DFT results

Co4Ni3 (No. 71) by vdW-DF2 => net spin moment 1.17 μ_B/atom
L12-ordered Fe3Pt by r²SCAN => net spin moment 2.34 μ_B/atom; vs measured: saturation moment per atom = 2.15 μB
zircon-type YbVO4, (100) facet, t_film = 3.5 Å by HSE => net spin moment 0.17 μ_B/atom
Tl4Cr2F2I5Cl (No. 12) by GGA-PBEsol => net spin moment 0.57 μ_B/atom
Cr2Pd3Pt3 (Fmmm) by r²SCAN => net spin moment 0.73 μ_B/atom
Mn4Co3Ni (No. 123), (110) facet, t_film = 6.0 Å by HSE => net spin moment 2.72 μ_B/atom
MnRhP (No. 62), (010) facet, t_film = 3.6 Å by HSE (remark: doubtful: the result may owe much to the strain of another method's geometry) => net spin moment 1.21 μ_B/atom
Fe5PtPd3Ni (No. 99), (110) facet, t_film = 5.6 Å by HSE03 => net spin moment 1.90 μ_B/atom
FeBi2 (No. 140), (101) facet, t_film = 10.9 Å by WC => net spin moment 0.81 μ_B/atom
MgMn2Rh3 (No. 123) by GGA-PBEsol => net spin moment 1.26 μ_B/atom
FrCrSe2 (No. 166), (11-20) facet, t_film = 3.9 Å by HSE => net spin moment 0.75 μ_B/atom
Sc2CoIn (No. 123), (110) facet, t_film = 8.9 Å by r²SCAN => net spin moment 0.12 μ_B/atom